tetragonal Hf<sub>4</sub>Se (space group I-42d)
functional: MACE-MPA-0 (machine-learned potential)
average volume per atom: 21.2 Å^3/atom

tetragonal Fe<sub>4</sub>Pt<sub>5</sub>Ni(110) (space group P4/mmm), 7.6 Å film
functional: r²SCAN
total magnetic moment per atom: 1.60 μB per atom

rhombohedral RaSrBr<sub>4</sub> (space group R-3m), neutral bromine-site vacancy (V<sub>Br</sub>) (10-fold site), 24-atom cell
functional: TASK
net magnetic moment of the simulation cell (spin only): 0.997 Bohr magnetons
largest atomic spin magnetic moment: 0.049 Bohr magnetons

monoclinic Cs<sub>3</sub>BAs<sub>2</sub>(110) (space group C2/c), 20.2 Å film
functional: DFT-LDA
calculated E<sub>g</sub>: 1.00 eV
experiment: bulk Cs3BAs2 (monoclinic): band gap 1.8 eV (single crystal)

RhPtPd2Ga2 (space group Pmc21), (110) surface, 7.2 Å film
functional: HSE
remark: doubtful: it includes the strain energy of another functional's geometry
surface formation energy: 1.82 J/m²

cubic MnAuCuAl(110) (space group F-43m), 8.6 Å film
functional: r²SCAN
total magnetic moment per atom: 1.06 μB per atom

IrGe (space group Pnma), (110) surface, 4.5 Å film
functional: HSE03
calculated E<sub>g</sub>: 0.00 eV
experiment: bulk IrGe (Pnma): band gap 0 eV (a metal, no gap)

La2Zn3GaGe4 (space group P-4m2), neutral Zn-on-La antisite, 30-atom cell
functional: HSE
density of states within about 0.4 eV of the Fermi energy: 0.231 states/eV per atom

triclinic Ti<sub>5</sub>Co<sub>2</sub> (space group P-1), scandium dopant on a titanium site (Sc<sub>Ti</sub>) (12-fold site), 1 in 20
functional: r2SCAN+SOC
density of states within about 0.4 eV of the Fermi energy: 0.919 states/eV per atom

scheelite hafnium germanate(101), 13.2 Å film
functional: GGA-PBEsol
surface formation energy: 1.68 J/m²

trigonal barium zinc oxysulfide (BaZnOS) (space group P3m1), (11-20) surface, 6.0 Å film
functional: HSE12
calculated E<sub>g</sub>: 3.79 eV
experiment: bulk BaZnOS (Cmcm): band gap 3.9 eV (powder, diffuse reflectance)

trigonal Hf<sub>2</sub>PtS<sub>4</sub>Se<sub>2</sub> (space group P3m1), neutral platinum antisite on the hafnium site (Pt<sub>Hf</sub>) (next to 6 S), 36-atom cell, from the pure elements
functional: LAK
remark: doubtful: it includes the strain energy of another functional's geometry
ΔE<sub>f</sub>: 4.88 eV

orthorhombic Sc<sub>3</sub>Ge<sub>4</sub> (space group Cmcm)
functional: GGA-PBEsol
density of states within about 0.4 eV of the Fermi energy: 0.367 states/eV per atom

monoclinic Ba<sub>5</sub>Sb<sub>4</sub> (space group P2<sub>1</sub>/c)
functional: r²SCAN
calculated largest gap near E<sub>F</sub>: 0.520 eV
calculated occupied-unoccupied gap: 0.520 eV

rhombohedral TiTa<sub>2</sub>VC<sub>3</sub> (space group R3m), nitrogen dopant on a carbon site (N<sub>C</sub>) (next to 3 Ta and 3 V), 1 in 12
functional: r²SCAN
remark: doubtful: the average over energy may be far from the value at the Fermi level itself, and can even change the other way
density of states within about 0.4 eV of the Fermi energy: 0.504 states/eV per atom

tetragonal Ca<sub>2</sub>Ru<sub>2</sub>O<sub>7</sub> (space group I4<sub>1</sub>/amd), indium dopant on a ruthenium site (In<sub>Ru</sub>), 1 in 8
functional: r²SCAN
density of states within about 0.4 eV of the Fermi energy: 0.682 states/eV per atom

orthorhombic Ba<sub>2</sub>AgIn<sub>7</sub> (space group C222)
functional: HSE
density of states within about 0.4 eV of the Fermi energy: 0.323 states/eV per atom

orthorhombic MgCd<sub>2</sub>STe<sub>2</sub>(010) (space group Imm2), 19.9 Å film
functional: r2SCAN+D4+SOC
calculated E<sub>g</sub>: 1.71 eV

orthorhombic tantalum pentoxide (Ta<sub>2</sub>O<sub>5</sub>) (space group Pmmn), carbon dopant on an oxygen site (C<sub>O</sub>) (site 3 of 3), 5% C
functional: r²SCAN
net magnetic moment of the simulation cell (spin only): 0.000 Bohr magnetons
largest atomic spin magnetic moment: 0.027 Bohr magnetons

orthorhombic BaMgAuGa<sub>2</sub>(100) (space group Imm2), 8.9 Å film
functional: PET-OMAD-S (machine-learned potential)
surface formation energy: 0.75 J/m²

tetragonal CaRhN(110) (space group P4/mmm), 5.0 Å film
functional: r2SCAN+SOC
calculated E<sub>g</sub>: 0.00 eV

monoclinic K<sub>2</sub>PbSSe(010) (space group P2<sub>1</sub>/m), 8.6 Å film
functional: HISS
electron affinity (EA): 1.36 eV

trigonal ordered Ba<sub>0.5</sub>Sr<sub>0.5</sub> (space group P-3m1)
functional: OFR2
density of states within about 0.2 eV of the Fermi energy: 1.682 states/eV per atom
Fermi-surface average of v<sub>F</sub>: 2.006 10⁵ m/s

Cu2CdSnTe4 (space group I-42m)
functional: HSE
calculated occupied-unoccupied gap: 0.684 eV